First-principles data

When V₂LiO₅ in No. 36 is calculated with r²SCAN+U, the max. atomic moment is 0.62 μ_B.
We ran r2SCAN on Fe3GaAs in P-6m2 and found that its max. atomic moment is 2.80 μ_B, its saturation magnetization is 1.21 T, its magnitude of the spin polarization at the Fermi level is 30 % and its energetic preference for ferromagnetism over the lowest-lying alternative ordering is 9 meV per magnetic atom.
We ran r2SCAN on CrMnLiCl₆ in No. 149 and found that its max. atomic moment is 4.42 μ_B, its saturation magnetization is 0.00 T and its energetic preference for ferromagnetism over the lowest-lying alternative ordering is -5 meV per magnetic atom.
We ran r2SCAN on Al₃Re₆As in No. 129 and found that its max. atomic moment is 0.32 μ_B, its saturation magnetization is 0.00 T, its magnitude of the spin polarization at the Fermi level is 0.0 % and its energetic preference for ferromagnetism over the lowest-lying alternative ordering is -1 meV per magnetic atom.
When Pt₂Ti in No. 65 is calculated with PBE, the max. atomic moment is 0.38 μ_B, the saturation magnetization is 0.12 T, the magnitude of the spin polarization at the Fermi level is 41 % and the energetic preference for ferromagnetism over the lowest-lying alternative ordering is 2 meV per magnetic atom.
We ran r2SCAN on V₂Cr₃S₆Cl₂ in No. 164 (remark: the magnetic order is undecided) and found that its max. atomic moment is 2.68 μ_B, its saturation magnetization is 0.00 T and its energetic preference for ferromagnetism over the lowest-lying alternative ordering is -10 meV per magnetic atom.
When LaCo8Si5 in I4/mcm is calculated with r2SCAN, the max. atomic moment is 1.63 μ_B, the saturation magnetization is 0.60 T and the magnitude of the spin polarization at the Fermi level is 70 %.
When FeK₂O₃ in No. 60 is calculated with r²SCAN+U, the max. atomic moment is 3.12 μ_B, the saturation magnetization is 0.00 T and the energetic preference for ferromagnetism over the lowest-lying alternative ordering is -62 meV per magnetic atom.
When Mn(OH)3 in Cc is calculated with r²SCAN+rVV10, the max. atomic moment is 3.36 μ_B, the saturation magnetization is 0.87 T, the magnitude of the spin polarization at the Fermi level is 100 % and the energetic preference for ferromagnetism over the lowest-lying alternative ordering is 13 meV per magnetic atom.
We ran r2SCAN on TiFe2Ni in F-43m and found that its max. atomic moment is 3.08 μ_B, its saturation magnetization is 1.25 T, its magnitude of the spin polarization at the Fermi level is 22 % and its energetic preference for ferromagnetism over the lowest-lying alternative ordering is 69 meV per magnetic atom.
We ran r2SCAN on PtNiCo₆ in No. 225 and found that its max. atomic moment is 2.06 μ_B, its saturation magnetization is 1.61 T, its magnitude of the spin polarization at the Fermi level is 61 % and its energetic preference for ferromagnetism over the lowest-lying alternative ordering is 134 meV per magnetic atom.
Experimentally, MnMgO3 (R-3) has an ordered moment of 2.527 μB (for Mn, 3 K, powder neutron diffraction). We ran r²SCAN+U on MnMgO₃ in No. 161 and found that its max. atomic moment is 2.65 μ_B, its saturation magnetization is 0.74 T and its energetic preference for ferromagnetism over the lowest-lying alternative ordering is 10 meV per magnetic atom.
When Sc2Ni6B in P4/mmm is calculated with r2SCAN, the max. atomic moment is 0.09 μ_B, the saturation magnetization is 0.04 T, the magnitude of the spin polarization at the Fermi level is 3 % and the energetic preference for ferromagnetism over the lowest-lying alternative ordering is 0.0 meV per magnetic atom.
We ran r²SCAN+U on Ge₂VO₆ in No. 136 and found that its max. atomic moment is 0.82 μ_B, its saturation magnetization is 0.00 T and its energetic preference for ferromagnetism over the lowest-lying alternative ordering is -8 meV per magnetic atom.
When CrScC₂ in No. 59 is calculated with r2SCAN, the max. atomic moment is 1.20 μ_B, the saturation magnetization is 0.31 T, the magnitude of the spin polarization at the Fermi level is 4 % and the energetic preference for ferromagnetism over the lowest-lying alternative ordering is 4 meV per magnetic atom.
When Co₅K₃S₉ in No. 8 is calculated with r2SCAN, the max. atomic moment is 2.16 μ_B, the saturation magnetization is 0.00 T and the energetic preference for ferromagnetism over the lowest-lying alternative ordering is -57 meV per magnetic atom.